First-principles data

SnSiC₂ [#156], -3% uniaxial strain parallel to [0001]
functional: r²SCAN
effective mass of electrons: 0.39 m_e

rutile SnO₂ [#136]
functional: GGA-PBE
remark: doubtful
static relative permittivity: 12.8
lab value: static permittivity = 14 (cassiterite, natural mineral grains)

Si2GeSn [P-4m2], +1.2% biaxial strain in the (001) plane
functional: GGA-PBEsol
remark: doubtful: the gap is so narrow that the bands may be crossed or inverted
theoretical bandgap energy: 0.14 eV

WMoSeTe3 [P3m1]
functional: r2SCAN+rVV10
theoretical bandgap energy: 0.70 eV

ZrMoSe₄ [#187], using the ZrMoS₄ cell parameters
functional: rev-vdW-DF2
out-of-plane (c-axis) ρλ product: 347.5 10⁻¹⁶ Ω m²

PdAs₂O₆ [#162]
functional: GGA-PBE
ρ_calc: 5.918 g/cc
mean NN distance: 1.915 Å
a-axis length: 4.931 Å
c: 4.694 Å
mean Pd-site bond distance (CN = 6): 2.241 Å
lab value: a = 4.82, c = 4.665 Å (290 K, X-ray powder diffraction)

Ti₂W₅ [#69], -1% uniaxial strain parallel to [100]
functional: PET-OMAD-S (machine-learned potential)
E_strain: 1.037 meV per atom
uniaxial stress (tension positive): -2.126 GPa

MoS₂, nanosheet
functional: HSE06@PBE
valence band maximum below the vacuum level: 6.04 eV

BaSrHf₂O₆ [#225]
functional: GGA-PBE
energy relative to the P4/mmm ordering with 33% unlike pairs: 3.521 meV per atom

Hf₅C₂N₃ [#166], ε_biax = -4.5% in the (0001) plane, all other strains zero
functional: GGA-PBE
theoretical bandgap energy: 0.00 eV

Hg₃Zn₅S₈ [#6], uniaxial ε_[010] = +3%, ε_⊥ = 0
functional: LDA
mean NN distance: 2.353 Å
min. Hg–1NN distance: 2.507 Å
maximum first-shell bond length around mercury: 2.534 Å

CdMg₃S₃Te [#156], +1% isotropic strain within the (0001) plane
functional: GGA-PBEsol
effective mass of electrons: 0.20 m_e

cubic Li₃Bi, +2.4% isotropic strain within the (001) plane
functional: GGA-PBEsol
V/N: 18.7 Å^3/atom

Ge₅SiN₈ [#166]
functional: WC
theoretical bandgap energy: 2.13 eV

Hf₂GeSiO₈ [#35]
functional: GGA-PBEsol
V/N: 10.5 Å^3/atom

WTeMoO₉ [#156]
functional: PBE0@PBE
theoretical bandgap energy: 3.74 eV

half-Heusler GdNiBi
functional: GGA-PBE
highest spin moment of any atom: 6.966 Bohr magnetons

NaMnAs [#129]
functional: GGA-PBEsol
highest spin moment of any atom: 3.322 Bohr magnetons
lab value: ordered moment = 4.01 μB (for Mn, at 14 K, by neutron diffraction)

cubic perovskite CaSnO₃ [#221]
functional: HSEsol
theoretical direct gap E_g,dir: 4.492 eV

hexagonal WO₃ [#191]
functional: GLLB-SC
effective mass of electrons: 0.40 m_e
lab value: WO3 (P21/c): electron mass = 0.9 m_e (298 K, approximate value)

HfTa [#65], +3% shear deformation between [001] and [010]
functional: GGA-PBE
D(E) averaged from about 0.2 eV below to about 0.2 eV above E_F: 1.691 states/eV per atom
mean carrier speed at the Fermi energy: 4.020 10⁵ m/s
E_strain: 0.788 meV per atom
τ: 0.358 GPa

Si4Ge3Sn [Pm], -1.5% biaxial strain in the (100) plane
functional: HSEsol
theoretical direct gap E_g,dir: 0.473 eV

BaCaHf₂O₆ [#25]
functional: r²SCAN
ρ_calc: 7.450 g/cc
mean NN distance: 2.166 Å
a-axis length: 4.117 Å
cell parameter along the b axis: 8.217 Å
c: 4.153 Å
mean Ca-site bond distance (CN = 4): 2.475 Å

Au [#229]
functional: GGA-PBE
mean carrier speed at the Fermi energy: 13.64 10⁵ m/s
stiffness matrix element C11: 136.2 GPa
stiffness matrix element C12: 146.4 GPa
stiffness matrix element C44: 60.11 GPa

KZnP [#194], +1% isotropic strain within the (0001) plane
functional: PET-OMat-S+D3(BJ) (machine-learned potential)
wavenumber of the lowest-lying optical phonon at the Brillouin zone centre (negative if imaginary): 61.42 1/cm

MgCd2S3 [Imm2]
functional: SevenNet-l3i5 (machine-learned potential)
V/N: 25.1 Å^3/atom

Sc₃InAl₂N₆ [#156], at 6 gigapascals
functional: PET-OMAD-S (machine-learned potential)
V/N: 10.1 Å^3/atom

K₅NaSe₃ [#189]
functional: r²SCAN
enthalpy of formation: -1.12 eV atom⁻¹

SnTe [#225], using the GeTe cell parameters
functional: PET-MAD-S 1.6 (machine-learned potential)
remark: without LO-TO splitting
highest phonon wavenumber at q = 0 (without LO–TO splitting): 107 1/cm
lab value: unstrained SnTe (rock salt, Fm-3m): zone-centre TO phonon = 3.2 meV (4 K)

Y2NF2Br [P-6m2], at 1.5 GPa
functional: LDA
V/N: 16.6 Å^3/atom

TaHfW₂N₄ [#25], ordered, space group Pmm2, 22% unlike pairs
functional: GGA-PBEsol
D(E) averaged from about 0.4 eV below to about 0.4 eV above E_F: 0.269 states/eV per atom
energy relative to the Pmm2 ordering with 44% unlike pairs: 48.59 meV per atom

C14 ScFe₂ [#194], ferromagnetic configuration
functional: GGA-PBEsol
V/N: 13.3 Å^3/atom
lab value: ScFe2 (Fd-3m): volume = 14.53 Å³/atom (diffraction)